First-principles data

HSE06 gives Be3(SO4)2Cl2 (I-42d) a volume of 19.9 Å³ per atom.
GGA-PBE predicts that NaSrBi (F-43m) has a formation energy from the elements of -0.69 eV atom⁻¹.
r²SCAN gives NbO2F (P6/mmm) a formation energy from the elements of -2.94 eV atom⁻¹.
r²SCAN predicts that K2NiF4-type Rb2ZnF4 (I4/mmm) has a theoretical E<sub>g</sub>^dir of 6.41 eV.
HSE06 predicts that hexagonal LiSrP (P6<sub>3</sub>/mmc) has a magnetic moment per atom of 0.00 μB per atom.
r²SCAN+rVV10 predicts that monoclinic ReTcCl<sub>8</sub> (Pc) has a magnetic moment per atom of 0.00 μB per atom.
GGA-PBE predicts that orthorhombic Rh<sub>2</sub>Te<sub>3</sub> (Pbcn) has an elastic shear modulus of 45.3 GPa and an E of 119 GPa.
HSE06 gives trigonal CuVS<sub>2</sub> (P31m) a theoretical E<sub>g</sub>^dir of 1.04 eV.
r²SCAN+U gives MgVO3 (C2/m) a volume of 12.9 Å³ per atom. In the lab, MgVO3 (Cmmm) shows a volume of 13.88 Å³/atom (diffraction).
r²SCAN+rVV10 predicts that Ba2OI2 (Ibam) has a ρ of 5.10 g cm⁻³, an E<sub>compound</sub> − E<sub>competing</sub> phases of -40 meV per atom and an atomization energy per atom of 4.55 eV atom⁻¹.
PBEsol+DMFT at 600 K, paramagnetic predicts that orthorhombic MnAlF<sub>5</sub> (Cmcm) (double counting: following, kelvin: 600) has an E<sub>g</sub> (DMFT, paramagnetic) of 7.0 eV, a largest screened local moment along one axis from paramagnetic DMFT of 4.9 μB and a max. local √⟨m_z²⟩ (DMFT) of 4.93 μB.
r²SCAN predicts that tetragonal Tc<sub>2</sub>Al<sub>5</sub> (P4/mbm) has a magnetic moment per atom of 0.00 μB per atom.
GGA-PBE gives rhombohedral TaB<sub>3</sub> (R-3m) a volume of 9.0 Å³ per atom.
r²SCAN gives tetragonal La<sub>2</sub>PdPtGe<sub>5</sub>As (P4mm) a volume of 20.4 Å³ per atom.
optB86b-vdW gives tetragonal BaIrSi (P4/nmm) a ρ of 7.36 g cm⁻³ and a density of states at the Fermi level of 0.77 per eV per atom.
GGA-PBE predicts that YLF (LiYF<sub>4</sub>) has a magnetic moment per atom of 0.00 μB per atom.
r²SCAN+rVV10 predicts that Mn2CrHf2N5 (P1) has a highest magnetic moment on any atom of 3.96 μB, a net magnetization of 0.00 T and a FM stabilisation energy against the most favourable competing order of -97 meV per magnetic atom.
GGA-PBE gives orthorhombic Cr<sub>2</sub>VO<sub>3</sub>Cl<sub>3</sub> (Pmmn) a volume of 18.4 Å³ per atom.
r²SCAN+rVV10 predicts that monoclinic PaO<sub>2</sub>F (P2<sub>1</sub>/c) has a magnetic moment per atom of 0.00 μB per atom.
HSE06 gives rhombohedral Ca<sub>2</sub>BN<sub>2</sub>Br (R-3m) a theoretical band gap of 4.15 eV.
r²SCAN predicts that rhombohedral Li<sub>6</sub>TeO<sub>6</sub> (R-3) has a formation energy from the elements of -1.96 eV atom⁻¹.
r²SCAN gives skutterudite YRu<sub>4</sub>P<sub>12</sub> a ρ of 5.50 g cm⁻³, an E<sub>compound</sub> − E<sub>competing</sub> phases of 50 meV per atom, an atomization energy per atom of 4.83 eV atom⁻¹ and a density of states at the Fermi level of 0.24 per eV per atom.
r²SCAN gives trigonal BaY<sub>3</sub>H<sub>6</sub> (P-3m1) a volume of 15.3 Å³ per atom.
r²SCAN gives NbRh2Zn (Fm-3m) a theoretical band gap of 0.00 eV.
r²SCAN gives triclinic CeLuNp<sub>2</sub>O<sub>6</sub> (P1) a highest magnetic moment on any atom of 3.26 μB, a net magnetization of 0.71 T and a FM stabilisation energy against the most favourable competing order of 2 meV per magnetic atom.
r²SCAN predicts that orthorhombic KFeOSe (Ima2) has a magnetic moment per atom of 0.00 μB per atom.
HSE06+D3 predicts that tetragonal CsLa<sub>2</sub>Br<sub>4</sub>Cl (I4/mcm) has a magnetic moment per atom of 0.00 μB per atom.
HSE06 gives monoclinic CuGaS<sub>2</sub> (Cm) a theoretical band gap of 1.60 eV. In the lab, CuGaS2 (chalcopyrite, I-42d) shows a band gap of 2.43 eV (direct).
r²SCAN+rVV10 gives RbCuCl2 (C2/m) a volume of 27.1 Å³ per atom.
r²SCAN+D4 predicts that trigonal Ta<sub>2</sub>Nb<sub>3</sub>Te<sub>10</sub> (P-3m1) has a ρ of 7.67 g cm⁻³ and a density of states at the Fermi level of 0.603 per eV per atom.
HSE06 predicts that hexagonal SrZnSi<sub>2</sub>N<sub>4</sub> (P-62c) has a theoretical E<sub>g</sub>^dir of 3.29 eV.
r²SCAN predicts that triclinic TcAsP<sub>3</sub> (P-1) has a theoretical band gap of 0.54 eV.